HSE gives CsAlTe₂ [Immm, orthorhombic] a volume of 44.0 Å³/atom.

r²SCAN gives Cs₂CdSbH [P2₁/m, monoclinic] a volume of 39.0 Å³/atom.

DFT-LDA gives IrCu [Pm3̄m, cubic] a volume of 12.4 Å³/atom.

In the lab, As2S3 (P-1) shows a volume of 24.42 Å³/atom (diffraction). r2SCAN+D3(BJ) predicts that anorpiment (As₂S₃) has a volume of 24.6 Å³/atom.

CHGNet 0.3.0 (machine-learned potential) predicts that Mg₃PdAu₅Zn₃ [Imm2, orthorhombic] (uniaxial strain ε = +1.5% along [100]) has a volume of 16.8 Å³/atom.

rVV10 gives CSe₂ [Pa3̄, cubic] (at a pressure of 1 GPa) a volume of 26.7 Å³/atom.

r²SCAN gives NbMoSi₂C₄ [P3m1, trigonal] (P3m1 ordered phase, 20% dissimilar pairs) a volume of 11.9 Å³/atom.

GGA-PBEsol gives Pd₃Te₂ [Cmcm, orthorhombic] a volume of 19.2 Å³/atom.

PET-OMat-S (machine-learned potential) predicts that CuFe6Ni7 [P4/mmm] (at 1.5 GPa) has a volume of 11.1 Å³/atom.

r²SCAN gives Sn2Pb13Si [P3m1] a volume of 39.5 Å³/atom.

PET-OMat-S (machine-learned potential) gives CuAgAl₂S₃Te [Cm, monoclinic] a volume of 22.0 Å³/atom.

In the lab, Cu3Sn (Cmcm) shows a volume of 14.28 Å³/atom (293 K, diffraction). PET-OMat-S (machine-learned potential) gives Cu3Sn [P63/mmc] a volume of 14.5 Å³/atom.

r2SCAN+SOC gives Hf₃Mo₂C₂N₃ [R3m, rhombohedral] (at a pressure of 5 GPa) a volume of 11.2 Å³/atom.

HSE gives In2GaAlO4 [I-4] a volume of 15.5 Å³/atom.

r²SCAN gives Zr₂N [I4₁/amd, tetragonal] a volume of 16.4 Å³/atom.

PET-OMat-S (machine-learned potential) predicts that Pt₃Ni [P4/mmm, tetragonal] (uniaxial strain ε = +1.6% along [001]) has a volume of 14.5 Å³/atom.

GGA-PBEsol gives Nb₄Ni₃PtSi₈ [I4̄2m, tetragonal] a volume of 13.9 Å³/atom.

r2SCAN+D3(BJ) predicts that Zr3SSe3Te2 [P3m1] (+1.2% biaxial strain in the (0001) plane) has a volume of 27.2 Å³/atom.

r²SCAN predicts that KLuO₂ [P6₃/mmc, hexagonal] (at a pressure of 20 GPa) has a volume of 13.2 Å³/atom.

r2SCAN+D3(BJ) predicts that beta-O [R3̄m, rhombohedral] (at a pressure of 1 GPa) (remark: doubtful: the pseudopotential, basis or grid may have caused an error) has a volume of 15.1 Å³/atom.

SevenNet-l3i5 (machine-learned potential) predicts that Mn₃Ga₅ [Pmmm, orthorhombic] has a volume of 14.2 Å³/atom.

Experiment gives NiSi2 (Fm-3m) a volume of 13.17 Å³/atom (diffraction). r²SCAN gives NiSi₂ [Fm3̄m, cubic] a volume of 13.0 Å³/atom.

r²SCAN gives Ir₂CoAl₄ [P4/mmm, tetragonal] a volume of 14.4 Å³/atom.

SCAN+rVV10 predicts that C10H6As4S4 [Fmmm] has a volume of 16.3 Å³/atom.

HSE predicts that La₂Sc₄As₂S [Cm, monoclinic] ((001)-plane biaxial strain: -0.8%) has a volume of 23.9 Å³/atom.

r2SCAN+D3(BJ) predicts that TiW₂Ga₃ [Cmmm, orthorhombic] has a volume of 15.0 Å³/atom.

Stillinger-Weber (force field) gives ordered Cd₀.₁₂₅Hg₀.₈₇₅Te [R3m, rhombohedral] a volume of 33.7 Å³/atom.

GGA-PBEsol gives CrCo₂ [Cm, monoclinic] a volume of 10.3 Å³/atom.

SevenNet-l3i5 (machine-learned potential) predicts that Hf₃O [P3̄1c, trigonal] has a volume of 17.3 Å³/atom.

When Ba3W2O9 (R-3c) is measured, the volume is 14.77 Å³/atom (diffraction). PET-OMat-S (machine-learned potential) gives Ba₃W₂O₉ [R3̄m, rhombohedral] a volume of 14.9 Å³/atom.

PET-OMat-S (machine-learned potential) gives KNiGaF6 [P312] a volume of 15.6 Å³/atom.

GGA-PBEsol gives GdScSi [I4/mmm, tetragonal] ((001)-plane biaxial strain: +4.5%) a volume of 23.9 Å³/atom.